DFT results

crystal & symmetry & system & functional & result & lab value \\
\hline
La₂P₃N₇ & P4̄2₁m, tetragonal & temperature: 300 & Boltzmann equation in r²SCAN & mean phonon thermal conductivity at 300 K calculated with the r2SCAN functional 15.06 W m⁻¹ K⁻¹; lowest directional κ_L at 300 K (r2SCAN, phonon BTE) 14.45 W m⁻¹ K⁻¹; ratio of largest to smallest principal lattice thermal conductivity at 300 K from the phonon Boltzmann equation at the r²SCAN level 1.06; mode-averaged phonon linewidth normalized by frequency at 300 K with the r2SCAN meta-GGA 0.7 %; coherence fraction κ_C/(κ_P + κ_C) at 300 K from r2SCAN BTE calculations 2.91 % & - \\
B1 LaTe & - & pH: 7 & a Pourbaix diagram (r²SCAN, with tabulated energies of ions and oxides) & Gibbs free energy relative to the stable Pourbaix phases at 1.23 V and pH 7 4.99 eV per atom; fraction of atoms, not counting oxygen and hydrogen, that pass into solution or the gas phase at pH 7 and a potential of 1.23 V 25 %; volume of oxygen-bearing solid decomposition products relative to the original volume at 1.23 V and pH 7 1.0 & - \\
GeS & R3̄m, rhombohedral & - & r²SCAN+rVV10 & D_calc 4.08 g/cm^3; E_compound − E_competing phases 31 meV/atom; cohesive energy per atom 3.84 eV per atom & GeS (Pnma): cohesive energy 715 kJ/mol, or 3.71 eV per atom (heats of formation); GeS (amorphous): density 3.31 g/cm³ (red-brown form, specific gravity) \\
Hf₂PbBaS₆ & Pmn2₁, orthorhombic & - & QSGW with the vertex & fundamental gap from vertex-corrected quasiparticle self-consistent GW 2.20 eV; smallest direct gap in vertex-corrected quasiparticle self-consistent GW 2.35 eV & - \\